Within r²SCAN, CaNi4O8 in R-3m (-0.5% uniaxial strain along [0001]) is found to have a lowest optical phonon at the zone centre (negative if imaginary) of 146.0 cm⁻¹.
Within PBEsol+U, FGdTe in P4/nmm is found to have a magnetic moment of 2.33 μB per atom.
Experimentally, unstrained PtV (P4/mmm) has a = 2.694, c = 3.88 Å (diffraction). Within r²SCAN, L10 PtV (under biaxial strain of +4.5% in the (100) plane) is found to have a lattice constant c of 4.061 Å, a density of 13.56 g/cm³, a mean distance to the nearest neighbour of 2.645 Å, a shortest distance from Pt to its first shell of neighbours of 2.645 Å, a longest distance from Pt to its first shell of neighbours of 2.805 Å and a strain normal to the (100) plane of -1.470 %.
FrCsTiCl6 in F-43m was studied in r²SCAN, where its formation energy equals -2.15 eV per atom.
LaAs2 in P21/c was studied in HSE, where its calculated smallest direct gap equals 1.190 eV.
Zr2N in R-3m was studied in GGA-PBEsol, where its density of states within about 0.2 eV of the Fermi level equals 0.677 states/eV per atom, its mean Fermi velocity equals 4.069 10⁵ m/s, its shear modulus (Hill average) equals 34.09 GPa, its Young's modulus (Hill average) equals 95.32 GPa, its elastic constant C11 equals 287.4 GPa and its elastic constant C12 equals 101.9 GPa.
Within WC, NiPt7 in Fm-3m (under biaxial strain of +2% in the (001) plane) (remark: doubtful) is found to have a magnetic moment of 0.25 μB per atom.
AgAlSr2 in Amm2 was studied in MACE-MPA-0 (machine-learned potential), where its bulk modulus equals 25 GPa.
Within MACE-MPA-0 (machine-learned potential), LaOPZn in R-3m (ε_[11-20] = -3%, uniaxial) is found to have an energy relative to the unstrained cell of 6.675 meV/atom and a uniaxial stress, positive in tension of -3.851 GPa.
AuCuIn2Se4 in I-4 was studied in AM05+U, where its calculated band gap equals 0.00 eV.
AlCd4Zn2 in I4/mmm was studied in r²SCAN, where its density of states within about 0.2 eV of the Fermi level equals 0.341 states/eV per atom.
In the lab, Co2Ta (Fd-3m) shows a = 6.72 Å (MgCu2 type (C15)). In the lab, Co2Ta (α, MgZn2 type, P63/mmc) shows a density of 12.73 g/cm³ (X-ray density, X-ray diffraction). cubic Laves phase Co2Ta was studied in r²SCAN, where its lattice constant a equals 6.754 Å, its density equals 12.88 g/cm³, its mean distance to the nearest neighbour equals 2.525 Å and its mean distance from Co to its 6 nearest neighbours equals 2.388 Å.
CsKNa2Te2 in P4mm (under biaxial strain of +2.4% in the (110) plane) was studied in HSE, where its lattice constant a equals 5.228 Å, its lattice constant c equals 8.680 Å, its density equals 3.315 g/cm³, its mean distance to the nearest neighbour equals 3.382 Å, its shortest distance from K to its first shell of neighbours equals 3.782 Å and its longest distance from K to its first shell of neighbours equals 3.976 Å.
CaCuMgSi2 in I-4m2 was studied in r²SCAN, where its lowest optical phonon at the zone centre (negative if imaginary) equals 130.6 cm⁻¹.
Within HSE, F6Ni2Sr in P-31m is found to have a calculated band gap of 6.32 eV.
NbSi2Ti2 in P4/mbm was studied in PET-OMat-S (machine-learned potential) (remark: without LO-TO splitting), where its highest zone-center phonon equals 460 cm⁻¹.
beta1-Cu3Al in Fm-3m was studied in rev-vdW-DF2, where its density of states within about 0.2 eV of the Fermi level equals 0.267 states/eV per atom and its mean Fermi velocity equals 11.88 10⁵ m/s.
Within GGA-PBEsol, Hg4S3Se in Pmm2 is found to have a bulk modulus of 58 GPa.
Within PET-MAD-S 1.6 (machine-learned potential), CaClNSr in R3m is found to have a shear modulus (Hill average) of 38.29 GPa, a Young's modulus (Hill average) of 93.25 GPa, an elastic constant C11 of 112.0 GPa, an elastic constant C12 of 32.06 GPa, an elastic constant C13 of 25.96 GPa and an elastic constant C33 of 104.4 GPa.
In2STe in Pmn21 (ε_[001] = -1.2%, uniaxial) was studied in AK13, where its calculated smallest direct gap equals 1.783 eV.
AlGaRh2Y in Fmm2 was studied in vdW-DF2, where its volume equals 19.1 Å³ per atom.
CuGa3In2O6 in C2/m was studied in GGA-PBEsol, where its formation energy equals -1.39 eV per atom.
Within PET-OMat-S (machine-learned potential), B5BiP3Sb in R3m is found to have an elastic constant C44 of 83.45 GPa, a Poisson's ratio (Hill average) of 0.194, a longitudinal speed of sound in a polycrystal of 6.772 km/s, a transverse speed of sound in a polycrystal of 4.174 km/s and an elastic Debye temperature of 558.4 K.
Within OFR2, WC-type MoP is found to have a density of states within about 0.2 eV of the Fermi level of 0.396 states/eV per atom and a mean Fermi velocity of 6.082 10⁵ m/s.